CuAlTe2 (P-3m1), neutral Cu antisite on the Te site (CuTe), 36-atom simulation cell | PBE+D3(BJ) | near-Fermi-level density of states (DOS, window half-width ≈ 0.4 eV): 0.234 states/eV per atom
Ti3CN2 (P-3m1), Ti-site Zr (ZrTi) (next to 6 N), 1 out of 12 | r²SCAN | near-Fermi-level density of states (DOS, window half-width ≈ 0.4 eV): 0.357 states/eV per atom
fergusonite LaNbO4 (C2/c), neutral Nb interstitial, 24-atom cell | HSE06@PBE | calculated largest eigenvalue gap in the neighborhood of the Fermi level: 3.389 eV | calculated energy of the lowest unoccupied state relative to the highest occupied state: 0.948 eV | net spin magnetization integrated over the cell: 1 μB | maximum site-projected spin moment: 0.344 μB [lab value: LaNbO4 (C2/c): optical gap = 4.35 eV (from a fit that allows for excitons, at an unstated temperature, by diffuse reflectance, on a powder)]
pyrite-type OsSe2(001), 8.9 Å thick film | PW91 | calculated band gap: 0.26 eV
InGaNSb (R3m) | PBEsol+D3(BJ) (remark: doubtful: it includes the strain energy of another functional's geometry) | ΔEf: 0.10 eV per atom
AgCu2Sn (P21/m) | SevenNet-0 (machine-learned potential) | average volume per atom: 16.1 Å3/atom
Bi4Sb4Se7STe4, sheet | GGA-PBEsol (remark: doubtful) | ionization potential (IP): 5.61 eV
Sn3PbSe4 (Pm-3m), Pb-site Al (AlPb), 1 out of 4 | r²SCAN | unit-cell parameter a: 6.002 angstrom | relative change in volume per atom: -2.348 %
In2Ga3N5 (C2) | r²SCAN | conduction-band effective mass: 0.10 m0
MoS2, atomically thin sheet | GGA-PBE | ionization potential (IP): 5.91 eV
Rb2SbCl6, (111) thin film, thickness ~12 Å, Cs replacing the outermost Rb atoms | BLYP | near-Fermi-level density of states (DOS, window half-width ≈ 0.2 eV): 0.383 states/eV per atom
Ni2PAs(11-20) (P-6m2), 8.7 Å thick film | r²SCAN | calculated band gap: 0.00 eV